{"compound": "α-Ga2O3", "space_group": "R-3c", "system": "(0001) surface, 6.7 Å film", "method": "DFT (PBEsol)", "calculated energy band gap [eV]": 3.14, "experiment": "bulk Ga2O3 (α, corundum, R-3c): band gap 5.1 eV"}
{"compound": "InGaAlAs3", "space_group": "Imm2", "system": "(010) surface, 8.2 Å film", "method": "HSE06@PBE", "calculated energy band gap [eV]": 1.62}
{"compound": "SnSiO4(100) slab", "space_group": "Pmn21", "system": "d_slab = 4.4 Å", "method": "PBE0@PBE", "calculated energy band gap [eV]": 2.08}
{"compound": "beta-InSe", "space_group": "P63/mmc", "system": "sheet, 1 layer", "method": "HSE06+D3(BJ)-ATM", "calculated energy band gap [eV]": 2.49, "experiment": "bulk InSe (P63/mmc): band gap 1.28 eV"}
{"compound": "NaAgSc2TeSe3", "space_group": "Pmmm", "method": "DFT-LDA", "calculated energy band gap [eV]": 0.00}
{"compound": "Ge2N2O", "space_group": "Cmc21", "system": "(010) surface, 8.8 Å film", "method": "HSE06@PBE", "calculated energy band gap [eV]": 2.91}
{"compound": "Sc2Ge2S5", "space_group": "P-3m1", "system": "sheet, 2 layers", "method": "rev-vdW-DF2", "calculated energy band gap [eV]": 0.99}
{"compound": "HfZrO4(100) slab", "space_group": "I-4m2", "system": "d_slab = 8.0 Å", "method": "HSE06@PBE", "calculated energy band gap [eV]": 5.86}